DFT results

## Cu4Si2TeSe5 (space group Cm)
r2SCAN results
theoretical smallest direct gap: 0.209 eV

## HgSnBi2 (space group Fm-3m), at 3 GPa
WC results
remark: doubtful
density of states within about 0.2 eV of the Fermi level: 0.645 states/eV per atom
mean Fermi velocity: 8.388 10⁵ m/s

## Ba4TiRu3O12 (space group R-3m), at 7.5 GPa
MS1 results
largest spin moment on one atom: 1.099 μB

## GaAlS3 (space group Cmc21)
PET-OMAD-S+D3(BJ) (machine-learned potential) results
formation energy: -1.02 eV/atom

## Ga2Al2As3Sb (space group P3m1)
PBEsol results
shear modulus (Hill average): 36.02 GPa
Young's modulus (Hill average): 91.19 GPa
elastic constant C11: 117.3 GPa
elastic constant C12: 44.72 GPa
elastic constant C13: 30.66 GPa
elastic constant C33: 137.6 GPa

## Ta3VC4 (space group Pm-3m), +0.8% uniaxial strain parallel to [001]
PBEsol results
volume: 10.6 Å³/atom

## titanite-type CaGe2O5 (space group C2/c), at 8 GPa
r2SCAN results
volume: 10.9 Å³/atom
experiment: CaGe2O5 (P1) at ambient pressure: volume 11.28 Å³/atom (diffraction)

## V2MnS4Se2 (space group P3m1)
r2SCAN+rVV10 results
remark: doubtful
volume: 19.1 Å³/atom

## TaWMo2C4 (space group P3m1), at 4.5 GPa
LAK results
theoretical band gap: 0.00 eV

## carbon diselenide (CSe2) (space group Pbcn)
HSE06+D3 results
density: 2.765 g/cm³
mean distance to the nearest neighbour: 1.687 Å
lattice constant a: 6.338 Å
lattice constant b: 8.257 Å
lattice constant c: 7.802 Å
mean distance from the Se site to its first shell of neighbours: 1.687 Å

## ErV2 (space group P6/mmm)
PBEsol+SOC results
remark: doubtful
density of states within about 0.2 eV of the Fermi level: 2.718 states/eV per atom

## Cs2Rb2HgSb2 (space group R-3m)
PBEsol results
remark: doubtful
static dielectric constant: 8.5